First-principles data

compound & symmetry & case & method & remark & result & experimental value \\
\hline
HfCrCN & R3m & - & MACE-MPA-0 (machine-learned potential) & - & Voigt–Reuss–Hill shear modulus 121.2 GPa; Young's modulus (Voigt–Reuss–Hill average) 310.5 GPa; C11 390.9 GPa; C12 156.5 GPa; C13 153.8 GPa; C33 411.8 GPa & - \\
orthorhombic GePbCSn & Pmm2, orthorhombic & - & PET-MAD-S 1.6 (machine-learned potential) & doubtful: it relaxed to a cell whose proportions differ from the given one's by over 8% & Voigt–Reuss–Hill shear modulus 22.15 GPa; Young's modulus (Voigt–Reuss–Hill average) 59.78 GPa; Poisson's ratio (Hill) 0.349; speed of sound (longitudinal, polycrystalline) 3.623 km s⁻¹; polycrystalline transverse sound velocity 1.742 km s⁻¹; Debye temperature (elastic) 204.0 K & - \\
rhombohedral ordered Al0.5InGa0.5O3 & R3, rhombohedral & - & PET-MAD-S 1.6 (machine-learned potential) & - & Voigt–Reuss–Hill shear modulus 90.52 GPa; Young's modulus (Voigt–Reuss–Hill average) 236.3 GPa; C11 359.8 GPa; C12 170.1 GPa; C13 121.2 GPa; C33 294.1 GPa & - \\
tetragonal VTaC2 & P4/mmm, tetragonal & - & SevenNet-l3i5 (machine-learned potential) & - & Voigt–Reuss–Hill shear modulus 152.2 GPa; Young's modulus (Voigt–Reuss–Hill average) 393.8 GPa; C11 510.7 GPa; C12 256.8 GPa; C13 161.3 GPa; C33 691.0 GPa & - \\
monoclinic LaScSi2O7 & C2, monoclinic & - & MACE-MPA-0+D3(BJ) (machine-learned potential) & - & Voigt–Reuss–Hill shear modulus 58.78 GPa; Young's modulus (Voigt–Reuss–Hill average) 154.1 GPa; Poisson's ratio (Hill) 0.311; speed of sound (longitudinal, polycrystalline) 7.186 km s⁻¹; polycrystalline transverse sound velocity 3.764 km s⁻¹; Debye temperature (elastic) 535.7 K & - \\
trigonal Ir2TlGe2 & P-3m1, trigonal & - & PET-OMat-S (machine-learned potential) & - & Voigt–Reuss–Hill shear modulus 20.24 GPa; Young's modulus (Voigt–Reuss–Hill average) 57.78 GPa; C11 138.2 GPa; C12 116.9 GPa; C13 104.0 GPa; C33 336.0 GPa & - \\
CdNiSi2O6 & C2/c & - & PET-OMat-S (machine-learned potential) & - & Voigt–Reuss–Hill shear modulus 52.76 GPa; Young's modulus (Voigt–Reuss–Hill average) 133.8 GPa; Poisson's ratio (Hill) 0.268; speed of sound (longitudinal, polycrystalline) 5.982 km s⁻¹; polycrystalline transverse sound velocity 3.366 km s⁻¹; Debye temperature (elastic) 493.6 K & - \\
orthorhombic Ti4NbN5 & Immm, orthorhombic & - & SevenNet-0 (machine-learned potential) & - & Voigt–Reuss–Hill shear modulus 121.4 GPa; Young's modulus (Voigt–Reuss–Hill average) 319.6 GPa; Poisson's ratio (Hill) 0.316; speed of sound (longitudinal, polycrystalline) 8.727 km s⁻¹; polycrystalline transverse sound velocity 4.524 km s⁻¹; Debye temperature (elastic) 701.6 K & - \\
monoclinic ordered Mg0.25Cd0.5Hg0.25Te & Pm, monoclinic & - & PET-OMat-S (machine-learned potential) & - & Voigt–Reuss–Hill shear modulus 12.47 GPa; Young's modulus (Voigt–Reuss–Hill average) 33.37 GPa & - \\
1T-hafnium(IV) selenide & P-3m1, trigonal & - & PBE+D3(BJ) & - & Voigt–Reuss–Hill shear modulus 27.15 GPa; Young's modulus (Voigt–Reuss–Hill average) 65.36 GPa; C11 120.7 GPa; C12 23.55 GPa; C13 8.92 GPa & - \\
rhombohedral ordered PbS0.5Se0.5 & R-3m, rhombohedral & - & DFT (PBE) & - & Voigt–Reuss–Hill shear modulus 29.17 GPa; Young's modulus (Voigt–Reuss–Hill average) 73.31 GPa; C11 86.97 GPa; C12 26.32 GPa; C13 37.56 GPa & - \\
ScGe2SbTe5 & P3m1 & - & rVV10 & - & Voigt–Reuss–Hill shear modulus 21.70 GPa; Young's modulus (Voigt–Reuss–Hill average) 55.44 GPa; C11 77.31 GPa; C12 22.44 GPa; C13 27.13 GPa & - \\
hexagonal ordered W0.4Mo0.6N & P-6m2, hexagonal & - & PET-MAD-S 1.6 (machine-learned potential) & - & Voigt–Reuss–Hill shear modulus 109.5 GPa; Young's modulus (Voigt–Reuss–Hill average) 292.6 GPa; C11 468.7 GPa; C12 188.5 GPa; C13 202.1 GPa; C33 567.7 GPa & - \\
ZrGeO4 & P21212 & - & SevenNet-0 (machine-learned potential) & - & Voigt–Reuss–Hill shear modulus 69.57 GPa; Young's modulus (Voigt–Reuss–Hill average) 185.3 GPa & - \\
rhombohedral manganese monosulfide & R-3m, rhombohedral & - & DFT (PBE) & - & Voigt–Reuss–Hill shear modulus 41.68 GPa; Young's modulus (Voigt–Reuss–Hill average) 106.1 GPa; C11 136.9 GPa; C12 46.82 GPa; C13 52.31 GPa; C33 125.0 GPa & - \\
tetragonal ordered GaP0.5As0.5 & P-4m2, tetragonal & lattice parameters set to Al2PAs values & PBE+D4 & - & Voigt–Reuss–Hill shear modulus 47.63 GPa; Young's modulus (Voigt–Reuss–Hill average) 118.1 GPa; C11 148.4 GPa; C12 25.12 GPa; C13 53.75 GPa & - \\
cubic boron monophosphide & F-43m, cubic & lattice parameters set to BAs values & DFT (PBE) & - & Voigt–Reuss–Hill shear modulus 118.8 GPa; Young's modulus (Voigt–Reuss–Hill average) 233.1 GPa; C11 224.8 GPa; C12 0.02 GPa; C44 123.2 GPa & unstrained BP (F-43m): shear modulus 136 GPa, Young's modulus 324 GPa, C12 83 GPa (single crystal, picosecond interferometry at room temperature), C44 190 GPa (single crystal, picosecond interferometry at room temperature); unstrained BP (zincblende, F-43m): C11 315 GPa \\
trigonal CoAl2 & P-3m1, trigonal & - & MACE-MPA-0 (machine-learned potential) & - & Voigt–Reuss–Hill shear modulus 47.97 GPa; Young's modulus (Voigt–Reuss–Hill average) 125.9 GPa; C11 159.6 GPa; C12 84.30 GPa; C13 64.57 GPa; C33 280.9 GPa & - \\
cubic Ba2ZrRuO6 & Fm-3m, cubic & - & MACE-MPA-0 (machine-learned potential) & - & Voigt–Reuss–Hill shear modulus 81.26 GPa; Young's modulus (Voigt–Reuss–Hill average) 208.8 GPa; Poisson's ratio (Hill) 0.285; speed of sound (longitudinal, polycrystalline) 6.429 km s⁻¹; polycrystalline transverse sound velocity 3.525 km s⁻¹; Debye temperature (elastic) 482.1 K & - \\
tetragonal NaAs & P4/mmm, tetragonal & - & MACE-MPA-0 (machine-learned potential) & - & Voigt–Reuss–Hill shear modulus 21.98 GPa; Young's modulus (Voigt–Reuss–Hill average) 56.22 GPa; C11 80.86 GPa; C12 24.27 GPa; C13 15.38 GPa; C33 110.7 GPa & - \\
KBiSn2O6 & P4/mmm & - & MACE-MPA-0 (machine-learned potential) & - & Voigt–Reuss–Hill shear modulus 74.07 GPa; Young's modulus (Voigt–Reuss–Hill average) 189.3 GPa; C11 245.7 GPa; C12 75.33 GPa; C13 87.51 GPa; C33 289.9 GPa & - \\
tetragonal aluminum orthoniobate & I-4m2, tetragonal & - & SevenNet-l3i5 (machine-learned potential) & - & Voigt–Reuss–Hill shear modulus 57.74 GPa; Young's modulus (Voigt–Reuss–Hill average) 155.6 GPa; C11 304.6 GPa; C12 115.9 GPa; C13 124.9 GPa; C33 212.2 GPa & - \\
CsCl-type InRh & - & - & PET-MAD-S 1.6 (machine-learned potential) & - & Voigt–Reuss–Hill shear modulus 49.86 GPa; Young's modulus (Voigt–Reuss–Hill average) 133.8 GPa; C11 175.9 GPa; C12 123.9 GPa; C44 76.97 GPa; Poisson's ratio (Hill) 0.342 & - \\
orthorhombic CoVSi2 & Pmmm, orthorhombic & - & PET-OMat-S (machine-learned potential) & - & Voigt–Reuss–Hill shear modulus 37.17 GPa; Young's modulus (Voigt–Reuss–Hill average) 104.4 GPa & - \\